Computed values

[rVV10] Hf3Se4Te2 (C2/m) (remark: without LO-TO splitting): highest optical phonon frequency at Γ = 197 cm-1
[DFT-r2SCAN] orthorhombic perovskite KNbO3, biaxially strained by +1.2% in the (001) plane (remark: without LO-TO splitting): highest optical phonon frequency at Γ = 590 cm-1 [observed: unstrained KNbO3 (orthorhombic perovskite, Amm2): highest zone-centre phonon = 602 cm⁻¹ (ceramic, 300 K, Raman scattering)]